Calculated properties

PBEsol run on TaIr2Co (Ama2, no. 40) finished: lowest optical phonon at the zone centre (negative if imaginary) = 94.96 cm⁻¹
PBEsol run on Ag3SO4F (P-43m, no. 215) finished: hole mass (harmonic mean over directions) = 1.328 m_e, shear modulus (Hill average) = 3.93 GPa, Young's modulus (Hill average) = 11.58 GPa, elastic constant C11 = 81.92 GPa, elastic constant C12 = 73.20 GPa
PBEsol run on niobium gallium carbide MAX phase (P6_3/mmc, no. 194) finished: density of states within about 0.2 eV of the Fermi level = 0.428 states/eV per atom
PBEsol run on cubic columbium carbide, biaxial ε∥ = -0.8%, (110) plane finished: volume = 10.9 Å³ per atom [experimental value: unstrained NbC (Fm-3m): volume = 11.16 Å³/atom (diffraction)]
PBEsol run on PtCu2Al3 (P4/mmm) finished: volume = 13.4 Å³ per atom
WC run on HfTe2 (hafnium(IV) telluride) (P6_3mc, no. 186), biaxially strained by +1.6% in the (0001) plane, cell otherwise fixed finished: density of states within about 0.2 eV of the Fermi level = 0.251 states/eV per atom
MS2 run on Cs2SiH6 (Fm-3m), -1% uniaxial strain along [001] (remark: doubtful) finished: hole mass (harmonic mean over directions) = 2.211 m_e
r²SCAN run on NbW2Mo8 (C2/m, no. 12), biaxial ε∥ = +2.4%, (001) plane finished: lattice constant a = 13.38 Å, lattice constant b = 4.587 Å, lattice constant c = 6.830 Å, density = 11.35 g/cm³, mean distance to the nearest neighbour = 2.677 Å, shortest distance from Nb to its first shell of neighbours = 2.697 Å
MACE-MPA-0 (machine-learned potential) run on VRu2TiN4 (P3m1, no. 156) finished: formation energy = -0.40 eV per atom
r²SCAN run on Li2InGaSe2Te2 (Aem2, no. 39) finished: volume = 28.3 Å³ per atom
PBEsol run on Hf2Ta3Al6 (Cmmm, no. 65), at the lattice parameters of Ta3W2Al6 finished: density of states within about 0.4 eV of the Fermi level = 0.656 states/eV per atom
PBEsol run on ScMnAsO (P4/nmm, no. 129), 90° spin spiral finished: volume = 13.9 Å³ per atom
MACE-MPA-0 (machine-learned potential) run on Ti4TaAl5 (P4/mmm), -1.6% biaxial strain in the (001) plane finished: energy relative to the unstrained cell = 5.125 meV/atom, mean in-plane stress, positive in tension = -3.238 GPa
TASK run on Y5C (R-3m, no. 166) finished: calculated band gap = 0.00 eV
SevenNet-0 (machine-learned potential) run on RuCu2O2F4 (C2/m) (remark: without LO-TO splitting) finished: highest zone-center phonon frequency = 920 cm⁻¹
MS2 run on CsScSSe (R3m) finished: formation energy = -1.80 eV per atom
LDA run on TaV2MoO6 (R3, no. 146), biaxial ε∥ = +0.8%, (0001) plane (remark: doubtful: the cells may differ in a second way, such as a distortion that only some of them made, so their differences needn't come from the stated change) finished: net magnetic moment = 0.31 μB per atom
HSE06+D3 run on Al6Se5S (P3m1, no. 156), biaxial ε∥ = +1.5%, (0001) plane finished: volume = 25.2 Å³ per atom
PBEsol run on InAlW2O8 (P-3m1, no. 164) finished: volume = 16.2 Å³ per atom
AM05 run on TlZn2I5 (C2, no. 5) (remark: doubtful) finished: mean electron effective mass = 0.92 electron masses
r²SCAN run on Fe3Pb (P63/mmc) finished: net magnetic moment = 2.07 μB per atom
r²SCAN run on Ba2RhPdSn4 (Amm2, no. 38), biaxial ε∥ = -1.5%, (100) plane (remark: doubtful: the k-mesh, or the interpolation on it, may be too coarse) finished: density of states within about 0.2 eV of the Fermi level = 0.429 states/eV per atom
PET-OMat-S (machine-learned potential) run on In2B3As3Sb2 (Imm2) finished: lowest optical phonon at the zone centre (negative if imaginary) = 22.89 cm⁻¹
rev-vdW-DF2 run on HfO3 (Cmcm), +1% biaxial strain in the (010) plane (remark: doubtful) finished: hole mass (harmonic mean over directions) = 3.220 m_e